PtAg5 (space group P-62m) by r2SCAN => ΔHf -0.01 eV per atom
tetragonal copper selenophosphate (Cu3PSe4) (space group I-42m) by r2SCAN+rVV10 => volume 20.2 Å3/atom; vs expt.: Cu3PSe4 (Pmn21): volume 20.45 Å³/atom (diffraction)
orthorhombic octasulfur monoxide (S8O) (space group Pca21), (011) slab by r2SCAN+rVV10 => surface energy 0.17 J m-2
monoclinic Y5Ga3 (space group C2/c) by r2SCAN => volumetric mass density 5.17 g/cm3, signed distance to the hull of all other phases (positive above) 17 meV per atom, atomization energy per atom 4.24 eV per atom, density of states at the Fermi level 0.65 per eV per atom
cubic NiMn2S4(100) surface (space group Fd-3m) by r2SCAN (remark: on the second side of (100), C next to Mn, H to S) => r2SCAN dissociative adsorption energy of CH4 (adjacent fragments) 1.53 eV
cubic RhAuBe2 (space group Fm-3m) by r2SCAN => ΔHf -0.43 eV per atom
trigonal InSiSb (space group P-3m1) by r2SCAN+rVV10 => K0 53 GPa
tetragonal Mn5In2Si(114) surface (space group I4/mmm), slab: large by RPBE => energy of hydrogen adsorption with the revised Perdew–Burke–Ernzerhof (RPBE) functional -0.62 eV, energy of nitrogen adsorption with the revised Perdew–Burke–Ernzerhof (RPBE) functional -1.12 eV, RPBE adsorption energy of H relative to that of N 0.50 eV
orthorhombic CuGeAsS (space group Pca21) by HSE06 => calculated minimum direct band gap 1.19 eV, calculated fundamental gap including spin–orbit effects 1.00 eV
orthorhombic Pb23SnO24(001) surface (space group Amm2) by r2SCAN+rVV10 => surface energy 0.20 J m-2
CaCu5-type YFe5 (space group P6/mmm) by r2SCAN => average energy of a set of vacancies 2.20 eV
monoclinic Nb3Se4S2 (space group C2/m) by r2SCAN+rVV10 => ΔHf -1.04 eV per atom
Hg5Te4S (space group I-4) by r2SCAN+rVV10 => volumetric mass density 7.85 g/cm3, signed distance to the hull of all other phases (positive above) 17 meV per atom, atomization energy per atom 1.84 eV per atom, density of states at the Fermi level 0.00 per eV per atom
Sr8Sb4OF2 (space group I4/mmm), interstitial H by the study of a defect (r2SCAN+rVV10, against HSE06's band edges) => defect formation energy (DFE) with EF at the center of the band gap, under defect-favoring growth conditions 1.04 eV
monoclinic Ca2ZnAsN (space group P21/m) by HSE06 => calculated bandgap energy 1.45 eV
cubic CaPb3Te4 (space group Pm-3m), temperature: 300, doping: 20 by scattering in proportion to the density of states in r2SCAN with spin-orbit coupling => Seebeck coefficient at 300 K and an electron concentration of 10²⁰ cm⁻³ with a scattering rate proportional to the density of states 6 uV/K, Seebeck coefficient at 300 K and a hole concentration of 10²⁰ cm⁻³ (scattering rate proportional to the DOS) -26 uV/K
Sc5Zn2Sb (space group I4/mcm) by r2SCAN+rVV10 => K0 79 GPa
monoclinic LiMnTiO4 (space group C2/c) by r2SCAN+U => volumetric mass density 3.89 g/cm3, signed distance to the hull of all other phases (positive above) 26 meV per atom
HfSiO4 (space group I41/amd) by r2SCAN => r2SCAN-calculated ε_inf 3.71; vs expt.: HfSiO4 (phase not stated): electronic permittivity 3.8
orthorhombic NaInSn2 (space group P212121) by r2SCAN => volumetric mass density 5.20 g/cm3, signed distance to the hull of all other phases (positive above) 3 meV per atom, atomization energy per atom 2.70 eV per atom
GaSb (space group P4/nmm), (102) surface by r2SCAN+rVV10 => work function Φ 4.49 eV; vs expt.: GaSb (cubic, F-43m): work function 4.76 eV (300 K)
cubic Mg3HgTe4 (space group P-43m), interstitial silver by the study of a defect (r2SCAN+rVV10, against HSE06's band edges) => defect formation energy (DFE) with EF at the center of the band gap, under defect-favoring growth conditions 0.39 eV, interstitial E_f at EF = Eg/2 (elemental chemical potential) 0.39 eV
cubic Cu2AgSn (space group Fm-3m) by r2SCAN => K0 111 GPa
monoclinic La7Ir5 (space group C2/m) by r2SCAN+rVV10 => volume 27.5 Å3/atom